First-principles data

- Na2CoGaO4 (space group R-3m, #166): r2SCAN+U average volume per atom 9.7 A^3/atom
- Cu16In7Al8SbSe16S16 (space group P1): r2SCANh average volume per atom 21.4 A^3/atom
- hexagonal Y3Ge5 (space group P-62c, #190): r²SCAN average volume per atom 21.5 A^3/atom
- Er3O2F5 (space group Pnma, #62): r2SCAN+rVV10 average volume per atom 12.2 A^3/atom
- AgCu7P8N16 (space group I-4, #82): GGA-PBEsol average volume per atom 9.7 A^3/atom
- HfMoO5 (space group C2/c, #15): HSE average volume per atom 17.2 A^3/atom
- corundum-type Co2O3, spin polarization neglected: r²SCAN average volume per atom 8.4 A^3/atom
- CdAlBiTe (space group R3m, #160): r²SCAN average volume per atom 33.6 A^3/atom
- LaB2O4Cl (space group P-1, #2): r²SCAN average volume per atom 13.6 A^3/atom; vs lab value: volume 13.53 Å³/atom (diffraction)
- HfTi2N4 (space group Pnma, #62): r²SCAN average volume per atom 10.2 A^3/atom
- CaZrGe2O7 (space group C2, #5): HSE average volume per atom 13.4 A^3/atom
- Fe15Pt40Bi (space group P1, #1): r²SCAN average volume per atom 14.9 A^3/atom
- Ti(CO3)2 (space group P21/c, #14): HSEsol average volume per atom 11.9 A^3/atom
- SnNb2O6 (space group C2/c, #15): HSEsol average volume per atom 12.6 A^3/atom; vs lab value: volume 12.87 Å³/atom (diffraction)
- Nb3W2Mo4 (space group P-3m1, #164): r²SCAN average volume per atom 16.4 A^3/atom
- Ti4NbIn3 (space group P4/mmm, #123): r²SCAN average volume per atom 18.5 A^3/atom
- NiAs-type VP: r²SCAN average volume per atom 14.0 A^3/atom; vs lab value: volume 13.62 Å³/atom (diffraction)
- Ba8Sr8Ca7SnMo8O48 (space group F-43m): r²SCAN average volume per atom 14.3 A^3/atom
- CrBe7Sn8Sb16 (space group I-4): HSEsol average volume per atom 27.7 A^3/atom
- LuWN3 (space group R3c, #161): r²SCAN average volume per atom 12.1 A^3/atom
- Dy3Ni4Si4 (space group Immm, #71): r²SCAN average volume per atom 16.4 A^3/atom
- BaP8 (space group P-1, #2): r2SCAN+rVV10 average volume per atom 22.1 A^3/atom
- antiperovskite Ni3CdC: r²SCAN average volume per atom 11.2 A^3/atom
- Hf7OsO16 (space group Fm-3m, #225): r²SCAN average volume per atom 10.6 A^3/atom